First-principles data

Compound; Symmetry; Case; Method; Result; observed
orthorhombic dipotassium peroxide; Immm; -; r2SCAN; "electron effective mass for density of states calculations 1.27 mₑ; lightest principal electron mass 0.72 mₑ; m*_e along the heaviest axis 0.90 mₑ; splitting between the lowest and next conduction bands at the conduction band minimum 2.58 eV; hole density-of-states effective mass 6.80 mₑ; lowest hole effective mass in any crystal direction 4.25 mₑ"; -
tetragonal tellurium(IV) oxide; P-42₁m; -; r2SCAN; volume per atom 17.6 Å³/atom; TeO2 (P41212): volume = 14.66 Å³/atom (diffraction)
Sr2Mg2Zn; Immm; -; r2SCAN; magnetic moment 0.00 Bohr magnetons per atom; -
hexagonal lanthanum fluoroselenide; P6₃/mmc; temperature: 300, carriers: holes, doping: 19; AMSET in r2SCAN with spin-orbit coupling; "p-type carrier mobility at 300 K computed with AMSET 12 cm²/Vs; p-type Seebeck coefficient S (10¹⁹ cm⁻³, 300 K, AMSET) 298 uV/K; peak thermoelectric power factor (PF) for holes calculated with AMSET at 300 K 13.1 μW/(cm K²)"; -
trigonal Li₅Cu₂Ge₂; P-3m1; wavelength: 633, thickness: 10; PBE; "plasma energy (minimum over polarisation directions) 1.74 eV; transparency bandwidth above the lowest plasmon energy 0.00 eV; reflectance at 633 nm 61 %; quasi-static Q_LSPR (−ε_1/ε_2) at 633 nm 0.53; L* value 72; a* (CIE 1976 L*a*b*) 11"; -
NaBiF4; I41/a; -; G0W0 with spin-orbit coupling; computed E_g 6.80 eV; -
tetragonal Li₅Hg₂Bi₅; I4mm; -; r2SCAN+rVV10; "theoretical density 8.74 g/cm3; decomposition energy (negative if stable) 31 meV per atom; cohesive energy E_c 2.18 eV/atom; total DOS at the Fermi energy 0.31 per eV per atom"; -
Li4Ta2O5; Pmma; -; r2SCAN+rVV10; computed Kane energy parameter of the lowest vertical band-to-band transition 0.49 eV; -